First-principles data

Task: estimate the DFT-PBEsol result for tetragonal Rh2AgIn (space group P4/mmm, no. 123) (on the lattice of Rh2ZnIn).
Answer: wavenumber of the lowest-lying optical phonon at the Brillouin zone centre (negative if imaginary) 164.0 cm-1

Q: What does DFT (r2SCAN) give for orthorhombic TaCuIrAl (space group Pmmm, no. 47)?
A: The bulk modulus B0 is 210 GPa.

Task: estimate the AM05 result for tetragonal Ti2Rh (space group I4/mmm, no. 139).
Answer: volume 15 Å3/atom

Q: What does AM05 give for tetragonal Al2Se5 (space group I4/m, no. 87) (+1% uniaxial strain along [100])?
A: The volume is 25 Å3/atom.

Task: estimate the DFT-PBEsol result for hexagonal La3Rh2In3 (space group P-62m, no. 189).
Answer: wavenumber of the lowest-lying optical phonon at the Brillouin zone centre (negative if imaginary) 60.92 cm-1

Q: What does DFT (r2SCAN) give for hexagonal Mo2BSi (space group P6_3/mmc, no. 194)?
A: The formation energy per atom is -0.3 eV per atom.

Task: estimate the DFT-PBEsol result for hexagonal YLiGa (space group P6_3/mmc, no. 194) (at 4 GPa) (remark: without LO-TO splitting).
Answer: top zone-centre optical mode 444 cm-1

Task: estimate the DFT (r2SCAN) result for rhombohedral NaAsSe2 (space group R3m, no. 160).
Answer: formation energy per atom -0.6 eV per atom

Task: estimate the r²SCAN+rVV10 result for orthorhombic Sc2TiN2 (space group Immm, no. 71).
Answer: electronic DOS in a window of about ±0.2 eV centered on the Fermi energy 0.577 states/eV per atom

Task: estimate the SevenNet-l3i5 (machine-learned potential) result for tetragonal YInOSe2 (space group P4/nmm, no. 129) (remark: without LO-TO splitting).
Answer: top zone-centre optical mode 488 cm-1

Q: What does HSE12s give for tetragonal PdZr2 (space group I4/mcm, no. 140)?
A: The wavenumber of the lowest-lying optical phonon at the Brillouin zone centre (negative if imaginary) is 109.5 cm-1.

Task: estimate the hybrid DFT (HSE06) result for tetragonal Ti2WNbRu4 (space group P4/mmm, no. 123).
Answer: volume 15 Å3/atom

Q: What does HISS give for tetragonal CaNiSn2Ge (space group I4mm, no. 107)?
A: The theoretical E_gap is 0.0 eV.

Q: What does GAM give for tetragonal Be2CuAlTe4 (space group I-42m, no. 121) (remark: doubtful: it includes the strain energy of another functional's geometry)?
A: The formation energy per atom is 0.1 eV per atom.

Task: estimate the DFT-PBEsol result for trigonal Cd2Zn4SeTe5 (space group P3m1, no. 156) (remark: doubtful: the gap is so narrow that the bands may be inverted).
Answer: mh* (harmonic average over directions) 0.173 m0

Q: What does N12 give for rhombohedral CdCN2 (space group R-3m, no. 166) (+1.5% shear strain between [0001] and [11-20])?
A: The total energy per atom referenced to zero strain is 0.220 meV per atom and the τ_shear is 0.223 GPa.

Q: What does PET-OMAD-S (machine-learned potential) give for stannite Cu2HgGeTe4 (space group I-42m, no. 121)?
A: The elastic constant C44 is 24.84 GPa, the ν (Hill average) is 0.342, the speed of sound (longitudinal, polycrystalline) is 3.357 km/s, the transverse elastic wave velocity in the polycrystal is 1.644 km/s and the elastic-constant Debye temperature TD is 180.7 K.

Q: What does DFT-PBEsol give for ReB2 (space group P63/mmc)?
A: The wavenumber of the lowest-lying optical phonon at the Brillouin zone centre (negative if imaginary) is 44.46 cm-1.

Q: What does MS1 give for M-YTaO4 (+1% uniaxial strain along [100])?
A: The theoretical minimum direct energy gap is 4.655 eV.
Experiment gives unstrained YTaO4 (C2/c) an optical gap of 5.0 eV (single crystal, absorption edge from Tauc plots of polarized transmittance).

Task: estimate the MS0 result for hexagonal V3SnC2 (space group P6_3/mmc, no. 194).
Answer: volume 12 Å3/atom

Task: estimate the DFT-PBEsol result for tetragonal K2MoF5 (space group P4/mmm, no. 123) (remark: not the ground state).
Answer: elastic constant C11 31.86 GPa, elastic constant C12 7.36 GPa, elastic constant C13 5.99 GPa, elastic constant C33 152.2 GPa and elastic constant C44 -6.09 GPa

Q: What does hybrid DFT (HSE06) give for rhombohedral VW (space group R-3m, no. 166) (4 + 4 superlattice)?
A: The electronic DOS in a window of about ±0.4 eV centered on the Fermi energy is 0.685 states/eV per atom.

Task: estimate the DFT (r2SCAN) result for monoclinic Sc2SeS2 (space group Pm, no. 6).
Answer: static relative permittivity 16

Task: estimate the PET-OMat-S (machine-learned potential) result for Ta2NiAl3 (space group R-3m) (remark: without LO-TO splitting).
Answer: top zone-centre optical mode 534 cm-1